Calculated properties

1. ordered In₀.₄Al₀.₆Bi (space group Cm, monoclinic), same cell size and shape as In₂Al₃Sb₅: HSE03 calculated band gap 0.00 eV
2. Y₃NbO₇ (space group Cmmm, orthorhombic), under 10 GPa pressure: HSE06@PBE calculated band gap 4.73 eV
3. ZrPdNi₂Si₄ (space group Pm, monoclinic), (001) plane strained biaxially by +1.5%: DFT (PBE) calculated band gap 0.00 eV
4. WMo3Te8 (space group P-6m2), -3% uniaxial strain along [11-20], other dimensions held: HSE06@PBE calculated band gap 1.03 eV
5. InGa₂P₂As (space group P3m1, trigonal), under 6 GPa pressure: DFT (LDA) calculated band gap 0.39 eV
6. rock-salt LiF: HSE06@PBE calculated band gap 11.63 eV [experiment: optical gap 12.6 eV (lowest exciton)]
7. CdHgZnSe₃ (space group Cm, monoclinic), same cell size and shape as CdHgZnS₃: HSE06@PBE calculated band gap 1.32 eV
8. NbCr₂ZrP₄ (space group Pm, monoclinic), under 6 GPa pressure: DFT (PBEsol) calculated band gap 0.00 eV
9. Sc₃TaO₇ (space group C222₁, orthorhombic), (010) plane strained biaxially by +1.6%: mBJ calculated band gap 4.55 eV
10. Ge₂ScGaTe₅ (space group R3m, rhombohedral): DFT (LDA) calculated band gap 0.00 eV
11. zinc-blende GaAs: DFT (PBE) (remark: doubtful: the gap is so narrow that the bands may be crossed or inverted) calculated band gap 0.13 eV [experiment: band gap 1.43 eV (sphalerite, at Γ)]
12. Tl-2201 (Tl₂Ba₂CuO₆) (space group I4/mmm, tetragonal), (100) plane strained biaxially by +1.5%: DFT (LDA) calculated band gap 0.00 eV
13. layered alpha-LiAlO₂: SCAN calculated band gap 7.70 eV
14. CSi4 (space group C2/m): DFT (LDA) calculated band gap 0.00 eV [experiment: Si0.8C0.2 (alloy, amorphous): band gap 2.0 eV (film, plasma-deposited from SiH4 and C2H4)]
15. α-PbO2-type SnO₂ (space group Pbcn, orthorhombic): DFT (LDA) calculated band gap 1.01 eV [experiment: SnO2 (Pbcn): band gap 3.74 eV (film, optical transmission)]
16. Ag₆GaSb (space group Pmm2, orthorhombic): DFT (PBEsol) calculated band gap 0.00 eV
17. tetragonal HfO₂, shear strain of +4.5% between the [001] and [100] directions: HSE06@PBE calculated band gap 6.55 eV [experiment: unstrained HfO2 (phase not stated): band gap 5.68 eV]
18. BaCu₂Se₂ (space group I4/mmm, tetragonal): DFT (PBEsol) calculated band gap 0.27 eV [experiment: BaCu2Se2 (Pnma): band gap 1.63 eV (diffuse reflectance)]
19. Ge2InSbTe5 (space group Cm): DFT (PBE) calculated band gap 0.22 eV
20. LiBiO₃ (space group R3̄c, rhombohedral): PBE0@PBE calculated band gap 2.46 eV [experiment: LiBiO3 (Pccn): optical gap 1.63 eV (diffuse reflectance)]
21. SiGa (space group I-4m2): PBE+SOC calculated band gap 0.00 eV
22. demicheleite-(Br) (BiSBr): PBE0@PBE calculated band gap 3.21 eV [experiment: band gap 1.88 eV (SbSI type)]
23. Sc₂Ge₂Se₅, ultrathin sheet, biaxially strained in plane by -1%: LDA (VWN) calculated band gap 0.81 eV
24. CsH₂AsO₄ (space group P2₁/m, monoclinic), uniaxial [100] strain of +1%: DFT (PBE) calculated band gap 3.76 eV
25. Ag₅CuSn₂ (space group Pmm2, orthorhombic), +2.4% axial strain along [100] at fixed cross-section: WC calculated band gap 0.00 eV
26. MgSiO₃ (space group R32, rhombohedral): DFT (PBE) calculated band gap 4.81 eV [experiment: MgSiO3 (enstatite, Pbca): band gap 8.8 eV (300 K, normal-incidence specular reflectance)]
27. LaAlO3 (space group P-3m1): hybrid DFT (HSE06) calculated band gap 3.42 eV [experiment: LaAlO3 (perovskite, R-3c): band gap 5.6 eV]
28. Sr₃Ca₃Au₂ZnHg (space group Amm2, orthorhombic), (001) plane strained biaxially by +2.4%: DFT (PBEsol) calculated band gap 0.00 eV
29. In2AlP2Sb (space group Imm2), -3% biaxial strain in the (001) plane, other dimensions held: PBE0 calculated band gap 1.96 eV
30. SrAl2ZrO6 (space group R32): DFT (PBE) calculated band gap 3.51 eV
31. SnZnO₂ (space group Pm, monoclinic): HSE06+D3(BJ) calculated band gap 0.75 eV
32. cubic perovskite MgTiO₃: GW (G₀W₀@PBEsol) calculated band gap 2.58 eV [experiment: MgTiO3 (R-3): band gap 3.7 eV (298 K)]